{"compound": "HfSn₂GeO₈", "space_group": "Cm", "method": "SevenNet-0 (machine-learned potential)", "lowest optical phonon at the zone centre (negative if imaginary) [cm⁻¹]": 65.83}
{"compound": "ZnSnCTe", "space_group": "I2₁2₁2₁", "system": "+2% (001) biaxial strain", "method": "WC", "theoretical band gap [eV]": 0.00}
{"compound": "CoCl₂", "system": "two-dimensional structure", "method": "rVV10", "largest spin moment on one atom [μB]": 2.522}
{"compound": "Ba2ZrTiO6", "space_group": "P4/mmm", "system": "+2% uniaxial strain along [110]", "method": "B3LYP", "theoretical smallest direct gap [eV]": 3.647}
{"compound": "alpha-Si₃N₄", "space_group": "P31c", "method": "GFN1-xTB (tight binding)", "volume [Å³/atom]": 11.4, "experimental value": "volume 10.49 Å³/atom (diffraction)"}
{"compound": "Pt₂CuAl", "space_group": "P4/mmm", "system": "ε_[110] = -1.5%, uniaxial", "method": "EAM (force field)", "remark": "doubtful: it relaxed to a cell whose proportions differ from the given one's by over 8%", "energy relative to the unstrained cell [meV/atom]": 1.816, "uniaxial stress, positive in tension [GPa]": -2.784}
{"compound": "Fe₄Co", "space_group": "Fmmm", "system": "uniaxially strained by +2% along [010], zero transverse strain", "method": "PBE", "mean distance to the nearest neighbour [Å]": 2.458, "shortest distance from Co to its first shell of neighbours [Å]": 2.448, "longest distance from Co to its first shell of neighbours [Å]": 2.493}
{"compound": "ordered Sn₀.₂₅Si₀.₂₅Ge₀.₅", "space_group": "P-4m2", "method": "PBEsol", "Poisson's ratio (Hill average)": 0.240, "Vickers hardness (empirical estimate) [GPa]": 6.057, "longitudinal speed of sound in a polycrystal [km/s]": 4.881, "transverse speed of sound in a polycrystal [km/s]": 2.854, "elastic Debye temperature [K]": 323.9}
{"compound": "Na", "space_group": "I4/mmm", "method": "PET-OMAD-S (machine-learned potential)", "volume [Å³/atom]": 36.2, "experimental value": "Na (Im-3m): volume 37.98 Å³/atom (78 K, diffraction)"}
{"compound": "PdFe3", "space_group": "R-3m", "method": "PW91", "density of states within about 0.2 eV of the Fermi level [states/eV per atom]": 0.902, "mean Fermi velocity [10⁵ m/s]": 2.994, "spin polarisation near the Fermi level [%]": -57.05, "largest spin moment on one atom [μB]": 2.758}
{"compound": "rock-salt TiC", "space_group": "Fm-3m", "method": "PBE", "bulk modulus [GPa]": 254, "experimental value": "bulk modulus 242 GPa (rock-salt)"}
{"compound": "ordered Hf₀.₅Ti₀.₅N", "space_group": "P4/mmm", "system": "P = 6 GPa", "method": "PET-OMat-S (machine-learned potential)", "volume [Å³/atom]": 10.5}
{"compound": "Cs₂CoTi₂O₆", "space_group": "C222₁", "method": "PBE+U", "volume [Å³/atom]": 19.5}
{"compound": "cubic perovskite SrHfO₃", "method": "r2SCAN", "volume [Å³/atom]": 13.8}
{"compound": "CsTiCl3", "space_group": "P63/mmc", "system": "-0.5% biaxial strain in the (0001) plane", "method": "PET-OMat-S (machine-learned potential)", "volume [Å³/atom]": 28.7}
{"compound": "TaGe₂Sb", "space_group": "R3m", "method": "PBEsol", "density of states within about 0.2 eV of the Fermi level [states/eV per atom]": 0.552, "mean Fermi velocity [10⁵ m/s]": 3.835}